Formula; Space group; Case; Theory; Remark; Result; measured
lead zirconate titanate 50/50; R3m; -; DFT (PBE); -; energy relative to the P4/mmm structure -34.42 meV/atom; -
V2CO; R-3m; P = 6 GPa; WC; -; "density of states at the Fermi level 0.499 states/eV per atom; mean Fermi velocity 4.382 10⁵ m/s"; -
cadmium zirconate; R3c; +1% biaxial strain parallel to (10-10); DFT (PBEsol); -; mean electron effective mass 0.41 electron masses; -
YNaSi2O6; P4/mmm; P = 4 GPa; DFT (PBEsol); -; "elastic constant C33 395.3 GPa; elastic constant C44 196.5 GPa"; -
Nb3AsP2; C2; +1.6% biaxial strain parallel to (100); DFT (PBEsol); -; "energy relative to the unstrained cell 9.139 meV/atom; mean in-plane stress, positive in tension 5.501 GPa"; -
NbZrN2; I41/amd; -; PET-MAD-S 1.6 (machine-learned potential); without LO-TO splitting; highest zone-center phonon frequency 487 cm⁻¹; -
Zn4CuMgO6; P3m1; +3% biaxial strain parallel to (0001); DFT (PBE); -; "largest spin moment on one atom 0.333 μB; energy relative to the unstrained cell 12.72 meV/atom; mean in-plane stress, positive in tension 5.232 GPa"; -
GeSc4Te7; P-3m1; +0.8% biaxial strain parallel to (0001); vdW-DF-cx; -; "hole mass (harmonic mean over directions) 0.433 m_e; energy relative to the unstrained cell 1.137 meV/atom; mean in-plane stress, positive in tension 0.772 GPa"; -
wurtzite SiGe; P63mc; -; GW (G0W0 from PBE); -; calculated smallest direct gap 0.907 eV; -
Nb2ScKO6; P4/mmm; -; DFT (PBE); -; "lattice constant a 4.017 Å; lattice constant c 7.943 Å; density 4.739 g/cm³; mean distance to the nearest neighbour 2.147 Å"; -
titanium(IV) oxide; Fd-3m; -; GW (G0W0 from PBE); -; calculated smallest direct gap 5.633 eV; TiO2 (anatase, I41/amd): smallest direct gap 3.5 eV
ZnHg2STe2; Imm2; -; Stillinger-Weber (force field); without LO-TO splitting; highest zone-center phonon frequency 406 cm⁻¹; -
ZnAgZrC2; I-4m2; P = 6 GPa; MACE-MPA-0 (machine-learned potential); -; volume 17.8 Å³ per atom; -
Al3Ru3Ta2; Pmmm; -; PBE+rVV10L; -; formation energy -0.42 eV per atom; -
InCr2; I4/mmm; -; DFT (PBEsol); -; volume 14.1 Å³ per atom; -
FeSe; P4/nmm; -; rev-vdW-DF2; doubtful; volume 18.2 Å³ per atom; volume 19.68 Å³/atom (293 K, diffraction)
SnGe3Si8; P3m1; under uniaxial strain of +1% in the [0001] direction; DFT (PBE); -; mean transverse strain -0.164 %; -
β-tin germanium; -; -; DFT (PBE); doubtful: it includes the strain energy of another functional's geometry; energy relative to the diamond structure 216.4 meV/atom; -
Nb3TaSb4; Pmm2; -; MACE-MPA-0+D3(BJ) (machine-learned potential); -; "shear modulus (Hill average) 74.57 GPa; Young's modulus (Hill average) 194.9 GPa; Poisson's ratio (Hill average) 0.307; longitudinal speed of sound in a polycrystal 5.327 km/s; transverse speed of sound in a polycrystal 2.812 km/s; elastic Debye temperature 340.1 K"; -
Pb3S2Se; P-3m1; -0.75% uniaxial strain along [11-20]; HSE06@PBE; -; calculated band gap 0.51 eV; -
WC-type niobium(III) nitride; -; +0.75% biaxial strain parallel to (11-20); DFT (PBE); -; "density of states within about 0.2 eV of the Fermi level 0.107 states/eV per atom; energy relative to the unstrained cell 2.530 meV/atom; mean in-plane stress, positive in tension 5.138 GPa"; -
Ga6NP2As3; P3m1; -; DFT (PBEsol); -; formation energy -0.23 eV per atom; -
Fe2AsI; -; two-dimensional crystal, uniaxial ΔL/L0 = +0.5% along the in-plane direction orthogonal to a shortest lattice vector; rVV10; -; calculated band gap 0.00 eV; -
SnSiO4; I-4; +1% biaxial strain in the (110) plane, other dimensions held; HSE06@PBE; -; calculated smallest direct gap 5.309 eV; -